Crystal	Space group	System	Method	Result	expt.
In$_3$CuSb$_2$Te$_2$	P$\bar{4}$m2	-	r2SCAN+rVV10	crystal density 5.84 g/cm^3; ΔE vs. competing phases 13 meV atom⁻¹; cohesive energy E$_c$ 3.09 eV per atom	-
orthoferrite SmFeO3	Pnma	-	r2SCAN+rVV10	volume per atom 11.5 Å³ per atom	volume = 11.64 Å³/atom (296 K, diffraction)
SnMgF$_6$	R$\bar{3}$	-	DFT-r2SCAN	net spin moment 0.00 μB per atom	-
ZrCa$_6$Se$_8$	Fm$\bar{3}$m	-	r2SCAN+rVV10	net spin moment 0.00 μB per atom	-
InAsTe$_3$	Cmc2$_1$	-	DFT-HSE06	calculated smallest direct band-gap energy E$_g$,dir 0.89 eV	-
Pd$_7$Mn$_3$ (010) surface	C2/m	-	DFT-r2SCAN	E$_{vac}$ − E$_F$ 4.57 eV	-
Y2Al3Si2	C2/m	-	DFT-r2SCAN	enthalpy of formation -0.57 eV per atom	-
AlFeMn$_7$Ta$_3$ (01$\bar{1}$3) surface	P3m1	-	DFT-r2SCAN	γ$_{surf}$ 2.24 J/m^2	-
LaGaSe2	R-3m	-	DFT-HSE06	calculated smallest direct band-gap energy E$_g$,dir 2.12 eV	-
Ca4MgO5	C2/m	-	G0W0@r2SCAN	minimum direct G0W0 band gap (r2SCAN starting point) 6.88 eV; ΔE$_g$ (direct minus fundamental, G0W0 from r²SCAN) 0.09 eV	-
Ga$_2$Co$_3$Mn$_3$	R3m	double counting: fixed, bands: r2scan, kelvin: 600	r2SCAN+DMFT at 600 K with a fixed double counting	magnetic-ion character at the poorer band edge in DMFT, set to 0 if gapless or if a wide band determines the gap 0.00 %; average long-lived magnetic moment of the Mn atoms from DMFT 2.58 μB	-
Nd3Cu3Bi4	I-43d	-	DFT-r2SCAN	volume per atom 24.6 Å³ per atom	-